Simulation summary

BaMn₂Sb₂ (barium manganese antimonide) in No. 139, neutral H interstitial defect, 25-site supercell, all Δμ = 0 relative to the elemental phases; PBEsol; E_form 0.26 eV
PdTa2S3Se3, sheet; PBE; unit cell dimension a 3.333 Å; cell parameter along the b axis 18.69 Å; average nearest-neighbor distance ⟨d_NN⟩ 2.461 Å; thickness d from the bottommost to the topmost atom 3.774 Å; avg. distance from Se to its 3 NNs 2.617 Å
TaWSe₄ (tantalum tungsten selenide) in No. 164; r²SCAN+D3(BJ); unit cell dimension a 3.374 Å; c-axis lattice parameter 25.96 Å
Fe-Co-Ti compound FeCoTi₂ in No. 225; r2SCAN (remark: doubtful); calculated band gap 0.00 eV
B2 CuY, (110) surface plane, 7.4 Å thick; PBE; D(E) averaged from about 0.2 eV below to about 0.2 eV above E_F 0.924 states/eV per atom
Ru8Ge2BP in I4mm; PBEsol; volume 13.4 Å3/atom
HgZn₂Se₃ (mercury zinc selenide) in No. 44; PET-OMAD-S (machine-learned potential); volume 24.3 Å3/atom
B-Ta2O5 in C2/c, (001) surface, 8.1 Å film; r2SCAN; electron affinity χ 5.25 eV [expt.: Ta2O5 (phase not stated): electron affinity 3.3 eV]
alpha-elemental tin in No. 227, (001) surface plane, 16.4 Å film with H-terminated surfaces; PBE+D3(BJ); valence band maximum below the vacuum level 4.44 eV
HfTa₃O₈ (hafnium tantalum oxide) in No. 47; PBEsol; unit cell dimension a 2.973 Å; cell parameter along the b axis 6.895 Å; c-axis lattice parameter 6.962 Å; theoretical density 9.881 g/cm3; average nearest-neighbor distance ⟨d_NN⟩ 2.021 Å; avg. distance from O to its 3 NNs 2.054 Å
alpha-germanium, substitutional B, site fraction 1/32; PBEsol; ΔE_sub 0.83 eV
YInN₂ (yttrium indium nitride) in No. 123; PBE (remark: doubtful: it includes the strain energy of another functional's geometry); E_form -0.66 eV per atom
Mn-Fe-Ni compound MnFeNi in No. 156, substitutional Cr impurity at the Fe site, 11.1% Cr doping; PBEsol; unit cell dimension a 2.430 Å; c-axis lattice parameter 5.991 Å; average bond length at the dopant site (12 nearest neighbors) 2.431 Å; relative change in mean atomic volume 0.416 %
cadmium germanium nitride in No. 156, (112̄0) surface plane, 9.8 Å thick; PW91 (remark: doubtful: it includes the strain energy of another functional's geometry); surface formation energy 0.51 J/m²
PdSeS in No. 198; WC (remark: doubtful: it includes the strain energy of another functional's geometry); excess enthalpy over a mechanical mixture of Pa3̄ PdSe₂ and Pa3̄ PdS₂ 24.29 meV/atom
orthorhombic tridymite (silicon(IV) oxide) in No. 20; PBE+D3; volume 14.6 Å3/atom [expt.: volume 15.08 Å³/atom (diffraction)]